First-principles data

ordered W0.5Mo0.5O3 (Pm, monoclinic), biaxial ε_∥ = +1.5%, (001) plane by rVV10 → lattice parameter a 3.934 Å, unit cell dimension b 3.802 Å, c lattice constant 7.145 Å, D_calc 6.014 g/cm³, nearest-neighbor distance averaged over all atoms 1.794 Å, shortest O nearest-neighbour distance 1.687 Å
Hg4ZnTe5 (I-4m2), +2.25% biaxial strain in the (110) plane by GGA-PBE → lattice parameter a 4.631 Å, c lattice constant 33.58 Å, D_calc 6.952 g/cm³, nearest-neighbor distance averaged over all atoms 2.845 Å, shortest Zn nearest-neighbour distance 2.739 Å, longest Zn bond length in the first coordination shell 2.739 Å
Mg2YB6 (Cmmm, orthorhombic) by GGA-PBEsol → lattice parameter a 3.149 Å, unit cell dimension b 16.16 Å, c lattice constant 3.653 Å, D_calc 3.614 g/cm³, nearest-neighbor distance averaged over all atoms 2.033 Å
TaNbCo6 (P-6m2) by GGA-PBEsol → lattice parameter a 5.098 Å, c lattice constant 4.093 Å, D_calc 11.31 g/cm³, nearest-neighbor distance averaged over all atoms 2.448 Å, shortest Ta nearest-neighbour distance 2.550 Å, longest Ta bond length in the first coordination shell 2.568 Å
Ba3SrMn4O12 (P-3m1, trigonal) by GGA-PBE (remark: not the ground state) → lattice parameter a 5.663 Å, c lattice constant 9.336 Å, D_calc 5.836 g/cm³, nearest-neighbor distance averaged over all atoms 2.114 Å
CaCu5-type YNi5, biaxial ε_∥ = +1%, (0001) plane by GGA-PBEsol → lattice parameter a 4.857 Å, c lattice constant 3.873 Å, D_calc 8.025 g/cm³, nearest-neighbor distance averaged over all atoms 2.460 Å, shortest Y nearest-neighbour distance 2.804 Å, longest Y bond length in the first coordination shell 3.106 Å [experiment: unstrained YNi5 (CaCu5 type, P6/mmm): a = 4.879 Å (powder, 293 K, X-ray diffraction); unstrained YNi5 (CaCu5 type, P6/mmm): density 7.76 g/cm³ (X-ray density from lattice constants)]
TaW2MoS8 (Pmm2, orthorhombic), uniaxial strain ε = +2.4% along [100] by PBE+D3(BJ) → lattice parameter a 3.269 Å, unit cell dimension b 11.95 Å, c lattice constant 5.504 Å, D_calc 6.957 g/cm³, nearest-neighbor distance averaged over all atoms 2.412 Å, shortest W nearest-neighbour distance 2.400 Å
Li4PCl (R-3m), +2% biaxial strain in the (0001) plane by GGA-PBEsol → lattice parameter a 4.290 Å, c lattice constant 20.96 Å, D_calc 1.404 g/cm³, nearest-neighbor distance averaged over all atoms 2.464 Å, shortest P nearest-neighbour distance 2.345 Å, longest P bond length in the first coordination shell 2.509 Å
ZrTi2NbSi8 (Pm, monoclinic), uniaxial strain ε = -2% along [100] by r2SCAN meta-GGA → lattice parameter a 6.995 Å, unit cell dimension b 3.618 Å, c lattice constant 7.272 Å, D_calc 4.690 g/cm³, nearest-neighbor distance averaged over all atoms 2.502 Å, shortest Nb nearest-neighbour distance 2.638 Å
2H-WSe2, at 1.5 GPa by PBE+D3(BJ) → lattice parameter a 3.264 Å, c lattice constant 12.58 Å, D_calc 9.776 g/cm³, nearest-neighbor distance averaged over all atoms 2.530 Å, shortest Se nearest-neighbour distance 2.530 Å, longest Se bond length in the first coordination shell 2.530 Å [experiment: WSe2 (2H, P63/mmc) at ambient pressure: a = 3.282, c = 12.937 Å; WSe2 (hexagonal, P63/mmc) at ambient pressure: density 9.2 g/cm³ (298 K)]
InGaAl2O6 (R3, rhombohedral), uniaxial strain ε = -0.8% along [0001] by GGA-PBE → lattice parameter a 5.062 Å, c lattice constant 13.63 Å, D_calc 5.510 g/cm³, nearest-neighbor distance averaged over all atoms 1.928 Å, shortest Ga nearest-neighbour distance 1.950 Å, longest Ga bond length in the first coordination shell 2.163 Å
Cu8O2SeS (F-43m) by GGA-PBEsol → lattice parameter a 9.218 Å, D_calc 5.523 g/cm³, nearest-neighbor distance averaged over all atoms 1.889 Å, shortest O nearest-neighbour distance 1.809 Å, longest O bond length in the first coordination shell 1.862 Å
ordered WGe0.6Si1.4 (Fmm2, orthorhombic), uniaxial strain ε = -1% along [100] by GGA-PBE → lattice parameter a 4.572 Å, unit cell dimension b 23.11 Å, c lattice constant 8.006 Å, D_calc 10.47 g/cm³, nearest-neighbor distance averaged over all atoms 2.621 Å, shortest Ge nearest-neighbour distance 2.624 Å
Pt2InP (Pmn2_1, orthorhombic), uniaxial strain ε = +1% along [001] by GGA-PBEsol → lattice parameter a 3.464 Å, unit cell dimension b 6.460 Å, c lattice constant 6.023 Å, D_calc 13.21 g/cm³, nearest-neighbor distance averaged over all atoms 2.465 Å, shortest P nearest-neighbour distance 2.370 Å
BaCuRuAs2 (I-4m2, tetragonal), uniaxial strain ε = +3% along [001] by GGA-PBE → lattice parameter a 4.086 Å, c lattice constant 13.05 Å, D_calc 6.885 g/cm³, nearest-neighbor distance averaged over all atoms 2.655 Å, shortest Ba nearest-neighbour distance 3.461 Å, longest Ba bond length in the first coordination shell 4.620 Å
RbKS3 (Cmc2_1, orthorhombic) by GGA-PBEsol → lattice parameter a 7.365 Å, unit cell dimension b 10.01 Å, c lattice constant 7.477 Å, D_calc 2.661 g/cm³, nearest-neighbor distance averaged over all atoms 2.531 Å, shortest K nearest-neighbour distance 3.106 Å
AuCd3 (Pm-3m, cubic) by GGA-PBEsol → lattice parameter a 4.249 Å, D_calc 11.56 g/cm³, nearest-neighbor distance averaged over all atoms 3.005 Å, shortest Cd nearest-neighbour distance 3.005 Å, longest Cd bond length in the first coordination shell 3.005 Å [experiment: AuCd3 (Cu3P type, P63cm): density 10.88 g/cm³ (X-ray density, X-ray diffraction)]
AgHgAsS3 (Cc, monoclinic) by r2SCAN meta-GGA → lattice parameter a 6.698 Å, unit cell dimension b 11.35 Å, c lattice constant 7.845 Å, D_calc 5.848 g/cm³, nearest-neighbor distance averaged over all atoms 2.344 Å, interaxial angle β in the conventional cell 114.0 degrees [experiment: a = 6.643, c = 7.732 Å (X-ray diffraction, on the paper's own axes), density 6.11 g/cm³ (laffittite)]
SrHfZn2 (P4/mmm, tetragonal), uniaxial strain ε = +1% along [001] by GGA-PBE → lattice parameter a 3.465 Å, c lattice constant 7.526 Å, D_calc 7.292 g/cm³, nearest-neighbor distance averaged over all atoms 2.987 Å, shortest Zn nearest-neighbour distance 2.868 Å, longest Zn bond length in the first coordination shell 2.982 Å
CdI2-type FeI2, biaxial ε_∥ = +2%, (0001) plane by rev-vdW-DF2 → lattice parameter a 4.038 Å, c lattice constant 6.544 Å, D_calc 5.565 g/cm³, nearest-neighbor distance averaged over all atoms 2.822 Å, shortest I nearest-neighbour distance 2.822 Å, longest I bond length in the first coordination shell 2.822 Å [experiment: unstrained FeI2 (CdI2 type, P-3m1): a = 4.04, c = 6.75 Å; unstrained FeI2 (hexagonal, P-3m1): density 5.31 g/cm³]
Sn2GeMgO4, 2D sheet, uniaxial Δa/a_0 = +0.8%, with a the shortest lattice vector by GGA-PBEsol → lattice parameter a 4.037 Å, unit cell dimension b 7.008 Å, nearest-neighbor distance averaged over all atoms 2.023 Å, distance between the outermost atomic planes 2.339 Å, shortest Ge nearest-neighbour distance 1.998 Å, longest Ge bond length in the first coordination shell 2.157 Å
CaAl2ZrO6 (R32, rhombohedral), at 1.5 GPa by GGA-PBEsol → lattice parameter a 5.197 Å, c lattice constant 12.48 Å, D_calc 4.800 g/cm³, nearest-neighbor distance averaged over all atoms 1.928 Å, shortest Al nearest-neighbour distance 1.848 Å, longest Al bond length in the first coordination shell 1.921 Å
Li2CrF6 (P4_2/mnm, tetragonal), uniaxial strain ε = +0.5% along [001] by GGA-PBEsol → lattice parameter a 4.567 Å, c lattice constant 8.870 Å, D_calc 3.229 g/cm³, nearest-neighbor distance averaged over all atoms 1.863 Å, shortest Cr nearest-neighbour distance 1.817 Å, longest Cr bond length in the first coordination shell 1.838 Å
Ti2MoVSi4 (Pmm2, orthorhombic) by GGA-PBE → lattice parameter a 2.938 Å, unit cell dimension b 8.025 Å, c lattice constant 4.925 Å, D_calc 5.076 g/cm³, nearest-neighbor distance averaged over all atoms 2.579 Å, shortest Ti nearest-neighbour distance 2.649 Å